Nb3TiC2Ge2 (P3m1) | vdW-DF2 | density of states within about 0.2 eV of the Fermi level 0.548 states/eV per atom
MnFe2Pd3 (P4/mmm) | HSE06 (remark: not the ground state; doubtful: it relaxed to a cell whose proportions differ from the given one's by over 8%) | density of states within about 0.2 eV of the Fermi level 0.307 states/eV per atom | spin polarisation near the Fermi level -39.63 % | largest spin moment on one atom 4.417 μB
Ru3Sc2Hf (#123) | HSE06 | density of states within about 0.2 eV of the Fermi level 0.402 states/eV per atom
WMo (P21/m) | HSE06 | density of states within about 0.2 eV of the Fermi level 0.396 states/eV per atom | mean Fermi velocity 8.322 10⁵ m/s
ZnSr3Ge3Si2 (#189) | revTPSS | density of states within about 0.2 eV of the Fermi level 0.376 states/eV per atom
AlCuMg (#74), 15 GPa | HSE06 | density of states within about 0.2 eV of the Fermi level 0.179 states/eV per atom
B2 AlPd (#221) | AM05 | density of states within about 0.2 eV of the Fermi level 0.316 states/eV per atom | mean Fermi velocity 10.42 10⁵ m/s
L10 PtZn | LDA | density of states within about 0.2 eV of the Fermi level 0.215 states/eV per atom | mean Fermi velocity 11.18 10⁵ m/s
ordered Ge0.25Si0.75 (#148) | LDA | density of states within about 0.2 eV of the Fermi level 0.117 states/eV per atom
Ag4ScZr3 (#107) | HISS+SOC | density of states within about 0.2 eV of the Fermi level 0.501 states/eV per atom
Al2RuTi3N2 (#156) | HSE06 | density of states within about 0.2 eV of the Fermi level 0.403 states/eV per atom
TiNb2Mo2N5 (P3m1) | HSE06 | density of states within about 0.2 eV of the Fermi level 0.201 states/eV per atom
Zn2Ag4Ca (#139) | HISS | density of states within about 0.2 eV of the Fermi level 0.258 states/eV per atom
1T-niobium diselenide, 8 GPa | HSE06+D3(BJ) | density of states within about 0.2 eV of the Fermi level 0.389 states/eV per atom | mean Fermi velocity 7.006 10⁵ m/s
IrPtNiAl3 (P4mm) | r2SCAN | density of states within about 0.2 eV of the Fermi level 0.293 states/eV per atom
fcc platinum, biaxial ε∥ = +0.75%, (111) plane | PBEsol | density of states within about 0.2 eV of the Fermi level 1.791 states/eV per atom | mean Fermi velocity 4.288 10⁵ m/s | Drude plasma energy (mean over directions) 8.885 eV | Drude plasma energy (in the basal plane) 8.794 eV | Drude plasma energy (along c) 9.064 eV | resistivity times mean free path, ρλ (mean over directions) 3.495 10⁻¹⁶ Ω m² [experiment: unstrained Pt (Fm-3m): plasma energy 6.6 eV (300 K, infrared Drude fit), plasma energy 5.15 eV (Drude fit by eye to infrared optical constants)]